DFT results

Task: estimate the r²SCAN+rVV10 result for CrPTe3 (#12).
Answer: B0 29 GPa

Q: What does r²SCAN+rVV10 give for MoP2 (#36)?
A: The B0 is 186 GPa.
Experiment gives it a bulk modulus of 238 GPa (equation-of-state fit to compression data).

Q: What does r²SCAN+rVV10 give for Pd2BiTe (#187)?
A: The B0 is 109 GPa.

Q: What does DFT-r2SCAN give for Sc4TiNi5 (#123)?
A: The B0 is 125 GPa.

Task: estimate the r²SCAN+U result for GaCrO3 (C2/c).
Answer: B0 159 GPa

Q: What does DFT-r2SCAN give for Na3Ba2Si2 (C2/m)?
A: The B0 is 13 GPa.

Task: estimate the DFT-r2SCAN result for Sr2CaO3 (Fddd).
Answer: B0 99 GPa

Q: What does DFT-r2SCAN give for La3Bi2Te (#71)?
A: The B0 is 53 GPa.

Q: What does DFT-r2SCAN give for AuPb (#194)?
A: The B0 is 69 GPa.

Task: estimate the DFT-PBEsol result for half-Heusler YPtBi.
Answer: B0 100 GPa

Q: What does DFT-r2SCAN give for TiV2C3 (C2/m)?
A: The B0 is 302 GPa.

Task: estimate the DFT-r2SCAN result for Th3IrTe2 (#12).
Answer: B0 67 GPa